First-principles data

Formula, Symmetry, Case, Method, Remark, Result, measured
monoclinic GeSi3O8, No. 5, cell parameters taken from SnSi3O8, HSE06@PBE, -, theoretical bandgap 6.70 eV, -
rhombohedral In4Se3S, No. 160, at a pressure of 4 GPa, DFT-LDA, -, hole conductivity effective mass (directional harmonic mean) 0.158 m0, -
orthorhombic Al4PAs3, No. 38, -, SevenNet-l3i5 (machine-learned potential), -, bulk modulus K 72 GPa, -
monoclinic Sc3InAl2N6 (scandium indium aluminum nitride), No. 8, biaxially strained by +1.5% in the (001) plane, DFT-LDA, -, theoretical minimum vertical band gap 1.125 eV, -
cubic perovskite TiSrO3, -, uniaxial strain ε = +2.4% along [110], rigid-ion Morse (force field), -, atomic volume 12.2 Å³ per atom, unstrained TiSrO3 (Pm-3m): volume 11.91 Å³/atom (diffraction)
antiperovskite Ca3NBi, Pm-3m, -, MACE-MPA-0 (machine-learned potential), -, atomic volume 23.8 Å³ per atom, volume 23.36 Å³/atom (diffraction)
NiSi2, Fm-3m, -, DFT (PBEsol), -, electronic DOS in a window of about ±0.2 eV centered on the Fermi energy 0.294 states/eV per atom; Fermi-surface average of vF 6.676 10⁵ m/s, -
hexagonal Ti3C2Si, No. 194, -, r2SCAN meta-GGA, -, formation energy -0.97 eV atom⁻¹, -
tetragonal intermetallic TiCo2Al, No. 123, uniaxial strain ε = -4.5% along [001], DFT (PBEsol), -, average transverse strain 1.452 %, -
Hf3NbO8, Amm2, -, SCAN, "doubtful: a missing or small moment may come from starting with too little spin, or none", electronic DOS in a window of about ±0.4 eV centered on the Fermi energy 0.336 states/eV per atom, -
SnGe2Si3N8, Pm, -2.4% biaxial strain in the (001) plane, DFT (PBEsol), -, E(ε) − E(0) 13.85 meV atom⁻¹; mean in-plane normal stress in the tension-positive convention -7.756 GPa, -
orthorhombic SrZrO3 (strontium zirconium oxide), No. 62, uniaxial strain ε = -1% along [010], DFT (PBEsol), -, theoretical bandgap 3.78 eV, -
SrCa3Zn2N4, Amm2, +1.5% biaxial strain in the (001) plane, HSE06@PBE, -, theoretical minimum vertical band gap 1.861 eV, -
rhombohedral CdHgTe2 (cadmium mercury telluride), No. 160, -, Stillinger-Weber (force field), -, atomic volume 33.8 Å³ per atom, -
hexagonal Ba3ZrRu2O9 (barium zirconium ruthenium oxide), No. 194, biaxially strained by -3.6% in the (0001) plane, DFT (PBEsol), -, electronic DOS in a window of about ±0.4 eV centered on the Fermi energy 0.421 states/eV per atom; mean in-plane normal stress in the tension-positive convention -10.78 GPa, -
monoclinic PtHfSe2Te2, No. 10, at a pressure of 4 GPa, r2SCAN+D3(BJ), -, maximum distance from Se to its first-shell neighbors 2.644 Å; relative volume variation -10.32 %, -
rhombohedral TaNbMo2O11 (tantalum niobium molybdenum oxide), No. 160, -, PBE+D3(BJ), -, atomic volume 15.6 Å³ per atom, -
Ga3ScO6, R-3, R-3 order with 50% unlike pairs, r2SCAN meta-GGA, doubtful, hole conductivity effective mass (directional harmonic mean) 2.031 m0, -
trigonal SnGeSi4, No. 156, -, rSCAN, doubtful: it includes the strain energy of another functional's geometry, formation energy 0.09 eV atom⁻¹, -
NaFeNb2O6, P4/mmm, at 10 GPa, PET-OMat-S (machine-learned potential), -, atomic volume 12.2 Å³ per atom, -
cubic KOs2S6 (potassium osmium sulfide), No. 227, at a pressure of 4 GPa, r2SCAN meta-GGA, -, unit-cell edge length a 11.67 Å; volumetric mass density 5.115 g/cm3; mean nearest-neighbour distance 2.423 Å; minimum distance from K to its nearest neighbors 3.342 Å; maximum distance from K to its first-shell neighbors 3.342 Å; relative volume variation -7.058 %, -
Mo2SeS3, -, sheet, DFT (PBEsol), -, hole conductivity effective mass (directional harmonic mean) 0.594 m0, -
orthorhombic Mg2SnS4 (magnesium tin sulfide), No. 62, uniaxial strain ε = -1.2% along [010], DFT (PBE), -, theoretical minimum vertical band gap 2.084 eV, "unstrained Mg2SnS4 (orthorhombic, Pnma): band gap 2.05 eV (approximate)"
tetragonal MgZnTe2 (magnesium zinc telluride), No. 115, -, PBE+D3(BJ), -, formation energy -0.57 eV atom⁻¹, -
orthorhombic CoNaS2O8, No. 58, -, PBE+U, -, formation energy -1.82 eV atom⁻¹, -
cubic ReO3, Pm-3m, +1.5% biaxial strain in the (110) plane, WC, without LO-TO splitting, highest Γ-point phonon frequency 733 1/cm, -
Na3PO4, I-42m, -, DFT (PBE), without LO-TO splitting, highest Γ-point phonon frequency 956 1/cm, -
marcasite-type RuSb2, Pnnm, -, DFT-LDA, -, G_Hill 85.64 GPa; Young's modulus (Voigt–Reuss–Hill average) 211.0 GPa; polycrystalline Poisson's ratio ν (Hill average) 0.232; polycrystalline P-wave velocity 5.208 km/s; S-wave velocity of the polycrystalline material 3.077 km/s; ΘD (elastic) 367.4 K, "Debye temperature 359 K (single crystal, calorimetric, specific heat)"
SrCl2, P42/mnm, -, r2SCAN meta-GGA, doubtful: two programs disagree under PBEsol, volumetric mass density 2.612 g/cm3; unit-cell edge length a 6.708 Å, SrCl2 (Fm-3m): density 3.05 g/cm³ (288 to 298 K)
orthorhombic TiZrN2Cl2, No. 25, -, PBE+D3(BJ), -, theoretical bandgap 1.01 eV, -
trigonal NaCaLaBr6 (sodium calcium lanthanum bromide), No. 149, -, HSE06@PBE, doubtful, theoretical minimum vertical band gap 7.160 eV, -
orthorhombic CrO3 (chromium oxide), No. 40, -, PBE+D3(BJ), -, atomic volume 14.6 Å³ per atom, volume 14.71 Å³/atom (diffraction)